{"compound": "rhombohedral As7Te7Cl6F", "space_group": "R3", "method": "r²SCAN+rVV10", "density [g/cc]": 4.87, "formation energy with respect to competing phases [meV/atom]": 36, "cohesive energy [eV/atom]": 2.73}
{"compound": "hexagonal BiPO4", "space_group": "P3121", "system": "(21-30) surface", "method": "r2SCAN meta-GGA", "specific surface energy [J/m^2]": 0.64}
{"compound": "hexagonal ZnMoN2", "space_group": "P63/mmc", "method": "r2SCAN meta-GGA", "G [GPa]": 121, "elastic modulus [GPa]": 317}
{"compound": "orthorhombic HfZr2N4", "space_group": "Cmc21", "method": "r2SCAN meta-GGA", "net spin moment [μB/atom]": 0.00}
{"compound": "barium hexaferrite (BaFe12O19)", "method": "r²SCAN+U", "G [GPa]": 81, "elastic modulus [GPa]": 212, "experimental value": "Young's modulus = 180 GPa (ceramic, 296 K, sintered magnet)"}
{"compound": "rhombohedral Zr6MnRu3Ga2O2", "space_group": "R-3m", "method": "DFT (PBEsol)", "max. atomic moment [Bohr magnetons]": 1.75, "saturation magnetisation μ_0M_s [T]": 0.07, "Fermi-level spin polarization magnitude [%]": 13, "energy change from FM to the most stable non-FM ordering [meV per magnetic atom]": 9}
{"compound": "trigonal bismuth uranate", "space_group": "P-3m1", "method": "r2SCAN meta-GGA", "net spin moment [μB/atom]": 0.00}
{"compound": "tetragonal Os2TaAl", "space_group": "P4/mmm", "method": "r2SCAN meta-GGA", "ΔHf [eV/atom]": -0.64}
{"compound": "triclinic SrB2TeO6", "space_group": "P-1", "system": "no spin", "method": "r2SCAN meta-GGA", "average volume per atom [A^3/atom]": 13.6}
{"compound": "Sc4ZrN2", "space_group": "R3m", "method": "r2SCAN meta-GGA", "density [g/cc]": 4.22, "cohesive energy [eV/atom]": 5.72, "total DOS at the Fermi energy [per eV per atom]": 0.463}
{"compound": "rhombohedral Ag2BiIO6", "space_group": "R3", "method": "r²SCAN+rVV10", "average volume per atom [A^3/atom]": 13.7}
{"compound": "trigonal ZnNiSb2S5", "space_group": "P3m1", "method": "r²SCAN+rVV10", "density [g/cc]": 4.56, "formation energy with respect to competing phases [meV/atom]": 99, "cohesive energy [eV/atom]": 3.47, "total DOS at the Fermi energy [per eV per atom]": 0.19}
{"compound": "tetragonal LiMn4Ir2Pt4Cu", "space_group": "P4/mmm", "method": "r2SCAN meta-GGA", "G [GPa]": 81, "elastic modulus [GPa]": 211}
{"compound": "monoclinic zirconium(IV) carbonate", "space_group": "P21/c", "method": "r²SCAN+rVV10", "ΔHf [eV/atom]": -2.17}
{"compound": "triclinic SrV2O4Se2", "space_group": "P1", "method": "r2SCAN meta-GGA", "ΔHf [eV/atom]": -2.22}
{"compound": "cubic V2MoIn", "space_group": "Fm-3m", "method": "r2SCAN meta-GGA", "net spin moment [μB/atom]": 0.00}
{"compound": "tetragonal LaW2N3", "space_group": "P4/mmm", "method": "r2SCAN meta-GGA", "average volume per atom [A^3/atom]": 13.6}
{"compound": "orthorhombic MgGa2GeN4", "space_group": "Pmn21", "method": "r2SCAN meta-GGA", "density [g/cc]": 5.26, "formation energy with respect to competing phases [meV/atom]": 4, "cohesive energy [eV/atom]": 4.49}
{"compound": "orthorhombic triphosphorus pentanitride", "space_group": "Pna21", "method": "HSE06 hybrid DFT", "calculated direct band gap [eV]": 4.93}
{"compound": "Zr3Ti2Mn3", "space_group": "P63/mcm", "method": "r2SCAN meta-GGA", "average volume per atom [A^3/atom]": 18.5}
{"compound": "orthorhombic Ba2RhO5", "space_group": "Pnma", "method": "r2SCAN meta-GGA", "density [g/cc]": 6.36, "formation energy with respect to competing phases [meV/atom]": 13, "cohesive energy [eV/atom]": 4.90}
{"compound": "orthorhombic PdSc2O4", "space_group": "Cmce", "method": "r2SCAN meta-GGA", "average volume per atom [A^3/atom]": 12.2}
{"compound": "tetragonal CoScVS4", "space_group": "P4122", "method": "r²SCAN+rVV10", "max. atomic moment [Bohr magnetons]": 2.30, "saturation magnetisation μ_0M_s [T]": 0.09, "Fermi-level spin polarization magnitude [%]": 100, "energy change from FM to the most stable non-FM ordering [meV per magnetic atom]": -95}
{"compound": "tetragonal Mo2CrB2", "space_group": "P4/mbm", "method": "r2SCAN meta-GGA", "G [GPa]": 199, "elastic modulus [GPa]": 482}
{"compound": "orthorhombic Rb2MgHfO4", "space_group": "Pnnm", "method": "r2SCAN meta-GGA", "bulk modulus [GPa]": 99}
{"compound": "cubic titanium monoxide", "space_group": "Pm-3m", "method": "r2SCAN meta-GGA", "average volume per atom [A^3/atom]": 11.1, "experimental value": "TiO (Fm-3m): volume = 9.89 Å³/atom (diffraction)"}
{"compound": "monoclinic CmPS3", "space_group": "P21/c", "method": "r²SCAN+rVV10", "average volume per atom [A^3/atom]": 24.5}
{"compound": "PrCoCH", "space_group": "P42/mmc", "method": "r2SCAN meta-GGA", "ΔHf [eV/atom]": -0.21}
{"compound": "beta-B2O3", "space_group": "Cmc21", "method": "GW (G₀W₀@r²SCAN)", "calculated bandgap [eV]": 12.09, "experimental value": "B2O3 (α, hexagonal, P3121): band gap = 9.0 eV"}
{"compound": "tetragonal Zr2CrSi2", "space_group": "P4/mbm", "method": "r2SCAN meta-GGA", "max. atomic moment [Bohr magnetons]": 2.83, "saturation magnetisation μ_0M_s [T]": 0.00, "Fermi-level spin polarization magnitude [%]": 0.00, "energy change from FM to the most stable non-FM ordering [meV per magnetic atom]": -13}
{"compound": "LiMn2Ga", "space_group": "F-43m", "system": "(110) surface", "method": "r2SCAN meta-GGA", "specific surface energy [J/m^2]": 1.33}
{"compound": "orthorhombic Nb7O8", "space_group": "Cmmm", "system": "element: Li", "method": "r2SCAN meta-GGA", "calculated energy gap Eg of the lithium-filled host [eV]": 0.00}